Computed values

We ran MACE-MPA-0 (machine-learned potential) on Ti5Ru6As (space group Immm) (remark: without LO-TO splitting) and found that its ω$_{max}$(Γ) is 306 cm⁻¹. When the (100) ordered Sn$_{0.8}$Ge$_{0.2}$Te surface (space group I4) (film 9.8 angstroms in thickness) is calculated with DFT (r2SCAN), the γ$_{surf}$ is 0.22 J m⁻². We ran HISS+SOC on the (100) BaZnO$_{2}$ surface (space group Pnma) (film 6.0 angstroms in thickness) and found that its theoretical E$_{g}$ (direct) is 3.418 eV. We ran r2SCAN+D3(BJ) on I incorporated on the S sublattice (IS) in ordered InSe$_{0.5}$S$_{0.5}$ (space group P2/m) (1 of 8 replaced) (remark: doubtful: a label or description may not fit the structure that was computed) and found that its unit-cell parameter a is 4.363 angstrom, its b-axis lattice constant is 4.093 angstrom and its length of lattice vector c is 11.21 angstrom. When ZnIn$_{5}$Te$_{8}$ (space group C2) is calculated with r2SCAN+D4, the electronic density of states near the Fermi level (within about 0.4 eV) is 0.420 states/eV per atom. When La$_{3}$Ni (space group Pnma) is calculated with DFT (r2SCAN), the V/N is 30.3 Å3/atom. When the (010) Au$_{4}$ZnGe surface (space group Fddd) (film 11.3 angstroms in thickness) is calculated with DFT (PBEsol), the electronic density of states near the Fermi level (within about 0.2 eV) is 0.422 states/eV per atom. When Cu$_{2}$NiAg$_{3}$Al$_{2}$ (space group Pm) is calculated with DFT (PBEsol), the electronic density of states near the Fermi level (within about 0.4 eV) is 0.365 states/eV per atom and the alloy formation enthalpy from the Pmm2 parent compounds Cu$_{3}$Ag$_{3}$Al$_{2}$ and Ni$_{3}$Ag$_{3}$Al$_{2}$ is -5.741 meV atom⁻¹. We ran DFT (PBEsol) on a neutral Ag vacancy (VAg) in Au$_{3}$Ag (space group Cmmm) (32-atom supercell, Au-rich conditions) and found that its E$_{f}$ is 0.65 eV. We ran DFT (PBEsol) on Mn incorporated on the P sublattice (MnP) (site 2 of 2) in α-CdP$_{2}$ (1 of 16 replaced) (remark: doubtful: the moment doesn't fit the electron count, so bands are partly filled on this k-mesh) and found that its theoretical E$_{LUMO}$ − E$_{HOMO}$ is 0.000 eV. When a sheet of W3MoS4Te4 (space group Cm) (1 layer) is calculated with rVV10, the E$_{vac}$ − E$_{CBM}$ is 3.92 eV. When Nb$_{2}$W$_{2}$S$_{3}$Se$_{5}$ (space group Pm) is calculated with r2SCAN+D3(BJ), the unit-cell parameter a is 5.780 angstrom, the b-axis lattice constant is 3.335 angstrom and the length of lattice vector c is 12.68 angstrom. We ran DFT (PBEsol) on Pd$_{3}$Au$_{4}$ (space group Immm) and found that its V/N is 15.9 Å3/atom. We ran DFT-LDA on Co incorporated on the Cu sublattice (CoCu) in Cu$_{2}$Al$_{2}$SSe$_{3}$ (space group C2) (doped with 12.5% cobalt) (remark: doubtful) and found that its theoretical largest gap near E$_{F}$ is 0.384 eV. We ran MN12-L on hexagonal ZrO (space group P-62m) and found that its electronic density of states near the Fermi level (within about 0.4 eV) is 0.001 states/eV per atom. When In substituting for Se in plumboselite (Pb3SeO5) (space group Cmc21) (1 in 4) is calculated with DFT (r2SCAN), the net spin magnetic moment per cell is 1 μB and the largest local magnetic moment (spin contribution) is 0.296 μB. When Fe8Co4SiGe3 (space group P-43m) is calculated with MACE-MPA-0 (machine-learned potential), the bulk modulus B$_{0}$ is 211 GPa. We ran DFT (r2SCAN) on a neutral Al vacancy (VAl) (site 3 of 3) in CoAg$_{3}$Al$_{3}$ (space group R3m) (cell size N$_{atoms}$ = 28) and found that its electronic density of states near the Fermi level (within about 0.4 eV) is 0.368 states/eV per atom, its spin polarisation in the vicinity of the Fermi level is -13.50 %, its net spin magnetic moment per cell is 6.814 μB and its largest local magnetic moment (spin contribution) is 1.755 μB. We ran DFT (PBEsol) on a neutral Cu vacancy (VCu) (14-fold site) in Cu$_{3}$ZnAl$_{2}$ (space group Imma) (cell size N$_{atoms}$ = 24) and found that its electronic density of states near the Fermi level (within about 0.4 eV) is 0.200 states/eV per atom. When Ba substituting for Sr in SrZn2Al6 (space group P4/mmm) (1 in 4) is calculated with DFT (PBEsol) (remark: doubtful), the electronic density of states near the Fermi level (within about 0.4 eV) is 0.427 states/eV per atom. When Mg$_{3}$Y$_{4}$Ga (space group P4/mmm) is calculated with DFT (r2SCAN), the unit-cell parameter a is 3.736 angstrom and the length of lattice vector c is 15.07 angstrom. Experiment gives undoped Cs2TeBr6 (Fm-3m) an optical gap of 2.68 eV (powder, UV-visible absorption). When Cl incorporated on the Br sublattice (ClBr) in vacancy-ordered double perovskite Cs$_{2}$TeBr$_{6}$ (1 of 24 replaced) is calculated with DSH, the theoretical largest gap near E$_{F}$ is 3.692 eV and the theoretical E$_{LUMO}$ − E$_{HOMO}$ is 3.692 eV. We ran vdW-DF3-opt2 on the (110) ordered W$_{0.625}$Mo$_{0.375}$ surface (space group P4/mmm) (film 11.1 angstroms in thickness) (remark: doubtful: it includes the strain energy of another functional's geometry) and found that its γ$_{surf}$ is 3.45 J m⁻². We ran HISS on Ni5Ga2Si (space group I4/mmm) and found that its electronic density of states near the Fermi level (within about 0.2 eV) is 0.292 states/eV per atom. When the (101) Ti$_{5}$AlSb$_{2}$ surface (space group I4/mcm) (film 6.9 angstroms in thickness) is calculated with DFT (r2SCAN), the nearest-neighbor distance averaged over all atoms is 2.720 angstrom, the slab thickness between the outermost nuclei is 5.738 angstrom and the minimum distance between any two atoms is 2.658 angstrom. When cubic CaZrF$_{6}$ (space group Fm$\bar{3}$m) is calculated with DFT (r2SCAN), the ΔH$_{f}$ is -4.11 eV per atom. We ran BEEF-vdW on the (100) HfIrGe surface (space group Pnma) (film 9.7 angstroms in thickness) and found that its electronic density of states near the Fermi level (within about 0.2 eV) is 0.487 states/eV per atom. When Au$_{7}$Ag$_{2}$In$_{2}$ (space group C2/m) is calculated with DFT (PBEsol) (remark: without LO-TO splitting), the ω$_{max}$(Γ) is 186 cm⁻¹. When LaY$_{4}$Au$_{5}$ (space group P4/mmm) is calculated with hybrid DFT (HSE06), the electronic density of states near the Fermi level (within about 0.2 eV) is 0.513 states/eV per atom. When Ir$_{7}$Al (space group Fm$\bar{3}$m) is calculated with revTPSS, the electronic density of states near the Fermi level (within about 0.4 eV) is 0.797 states/eV per atom. We ran hybrid DFT (HSE06) on S substituting for Se (site 1 of 7) in Cd5Zn2Se7 (space group Cm) (1 in 21) and found that its energy of substitution is -0.06 eV. When a neutral Fr interstitial in FrSnBr3 (space group Pm-3m) (35-atom cell, from the pure elements) is calculated with PET-MAD-S 1.6+D3(BJ) (machine-learned potential), the E$_{f}$ is -0.42 eV.